Calculated properties

monoclinic RhCaO3 (space group P2_1/m, No. 11) was studied in DFT-r2SCAN (remark: metallic, and in good metals electrons carry most of the heat), where its B/G equals 2.08, its speed of sound (longitudinal) equals 6.76 km s⁻¹, its transverse speed of sound equals 3.65 km s⁻¹, its average sound velocity equals 4.08 km s⁻¹, its Debye temperature θD equals 544 K and its κL,min equals 1.6 W/mK. Measurements on RhCaO3 (Cmcm) find a Debye temperature of 524 K (calorimetric, heat capacity).
Within r²SCAN+rVV10, tetragonal SnHg2Cs2Br4 (space group I4/mmm, No. 139) is found to have a ħω_p of 0.76 eV, a square root of the mean-square Fermi velocity of 5.01 ×10⁵ m/s, a ρλ of 471 ×10⁻¹⁶ Ω m², a minimum unscreened plasma frequency of 0.34 eV, a largest principal value of ωp of 1.23 eV and a best-axis ρλ of 200 ×10⁻¹⁶ Ω m².